Calculations on Ta2O5 (space group Cmmm) with DFT-PBEsol yield a hole mass (harmonic mean over directions) of 2.109 m_e.

With DFT-PBE, we obtain for Fe5CoPtNi (space group P4/mmm) (+1.6% uniaxial strain along [010]) a density of states within about 0.2 eV of the Fermi level of 0.966 states/eV per atom, a spin polarisation near the Fermi level of -48.70 % and a largest spin moment on one atom of 2.632 μB.

With DFT-r2SCAN, we obtain for YAlSi2O7 (space group C2) a mean electron mass of 0.52 electron masses.

With DFT (LDA), we obtain for Ga3P2As (space group P3m1) a lowest optical phonon at the zone centre (negative if imaginary) of 61.82 cm⁻¹.

With DFT-PBE, we obtain for rock-salt ZnS (space group Fm-3m) an energy relative to the P3m1 structure of 318.1 meV/atom.

With DFT-PBE, we obtain for ordered GaP0.25As0.75 (space group P3m1) a lattice constant a of 4.008 Å, a lattice constant c of 13.21 Å, a density of 4.830 g/cm³ and a mean distance to the nearest neighbour of 2.447 Å.

Calculations on MgZn2O3 (space group Imm2) (+2.4% uniaxial strain along [001], other dimensions held) with DFT-PBEsol yield an energy relative to the unstrained cell of 3.074 meV/atom and a uniaxial stress, positive in tension of 3.765 GPa.

Calculations on Ge5C (space group Imm2) with DFT-PBE yield a volume of 19.5 Å³ per atom.

Calculations on CoPtNi2Si4 (space group Pm) (+2% biaxial strain in the (001) plane) with GFN1-xTB (tight binding) (remark: doubtful: it relaxed to a cell whose proportions differ from the given one's by over 8%) yield a volume of 14.2 Å³ per atom.

With DFT-HSE06, we obtain for ordered ZrBr1.5Cl2.5 (space group P1) a calculated smallest direct gap of 4.236 eV.

Calculations on Cu2ZnSnS4 (space group I-42m) with DFT (LDA) yield a volume of 19.2 Å³ per atom. Measurements on Cu2ZnSnS4 (I-4) find a volume of 20.02 Å³/atom (293 K, diffraction).

With DFT-PBE, we obtain for TaNb2AsO10 (space group P-4) (on the lattice of TaNb2VO10) a mean electron mass of 0.54 electron masses.

With MACE-MPA-0 (machine-learned potential), we obtain for V2S2SeTe (space group P3m1) (remark: doubtful: it includes the strain energy of another functional's geometry) an energy of formation of -0.66 eV per atom.

Calculations on BAlSb2 (space group R3m) (+0.5% biaxial strain in the (0001) plane) with vdW-DF-C09 yield a calculated band gap of 0.00 eV.

With DFT-PBEsol, we obtain for rock-salt TiN (-1% uniaxial strain along [001]) a lowest optical phonon at the zone centre (negative if imaginary) of 530.3 cm⁻¹.

Calculations on ordered Sc0.5In0.5N (space group Pna21) with PET-OMAD-S (machine-learned potential) yield a lowest optical phonon at the zone centre (negative if imaginary) of 91.10 cm⁻¹.